| crystal | space group | case | theory | remark | result | experiment |
|---|---|---|---|---|---|---|
| NaLi2Bi3S6 | C2/m | -1.5% biaxial strain in the (010) plane | GGA-PBE | - | longest distance from S to its first shell of neighbours 2.878 Å; strain normal to the (010) plane 0.893 % | - |
| indium(I) iodide (InI) | #194 | - | GGA-PBE | - | volume 54 Å³/atom | InI (Cmcm): volume 37.20 Å³/atom (diffraction) |
| BaSrMg₄Bi₄ | #164 | +2.4% [11̄00] uniaxial strain, lateral dimensions fixed | GGA-PBE | - | mean distance to the nearest neighbour 3.101 Å; shortest distance from Ba to its first shell of neighbours 3.607 Å; longest distance from Ba to its first shell of neighbours 3.640 Å | - |
| Zn₅S₄Se | #119 | ε_biax = -2.4% in the (001) plane | optB88-vdW | - | electron effective mass 0.15 m_e | - |
| YGaAl₂N₄ | #12 | - | LAK | doubtful: it relaxed to a cell whose proportions differ from the given one's by over 8% | calculated smallest direct gap 2.432 eV | - |
| MoTi₃NbN₅ | #107 | - | PET-OMat-S (machine-learned potential) | without LO-TO splitting | highest zone-center phonon 620 cm-1 | - |
| tetradymite-type Sb₂SeTe₂ | - | ε_biax = +2.25% in the (0001) plane | rev-vdW-DF2 | without LO-TO splitting | highest zone-center phonon 165 cm-1 | unstrained Sb2SeTe2 (rhombohedral tetradymite-type, R-3m): highest zone-centre phonon 168 cm⁻¹ (300 K, polarised micro-Raman) |
| W4S7Se | Pm | -1.6% biaxial strain in the (001) plane | MACE-MPA-0+D3(BJ) (machine-learned potential) | - | volume 18 Å³/atom | - |
| yttrium orthoaluminate (YAlO₃) | #155 | under uniaxial strain of -1.2% in the [11̄00] direction | r²SCAN | - | energy relative to the unstrained cell 1.232 meV/atom; uniaxial stress, positive in tension -2.897 GPa | - |
| Mg₂Zn₂STe₃ | #8 | - | GGA-PBEsol | - | lattice constant a 14.31 Å; lattice constant b 4.254 Å; lattice constant c 7.417 Å; density 4.445 g/cm³; mean distance to the nearest neighbour 2.527 Å; β of the conventional cell 100.6 ° | - |
| TiPtCuAl₃ | #38 | 3 GPa | r²SCAN | - | density of states within about 0.2 eV of the Fermi level 0.419 states/eV per atom | - |
| ZrTiNb₄N₆ | #5 | 6 GPa | LDA | - | calculated band gap 0.0 eV | - |
| Zr₈Mo₄CN₃ | #164 | - | r²SCAN | - | formation energy -0.6 eV/atom | - |
| WTi₂Se₆ | #12 | - | rVV10 | - | formation energy -0.8 eV/atom | - |
| Gd2LaCo2 | R-3 | - | PBE+U | - | magnetic moment 2.9 μB/atom | - |
| NbSn₃S₆Se₂ | #8 | - | GGA-PBEsol | - | volume 24 Å³/atom | - |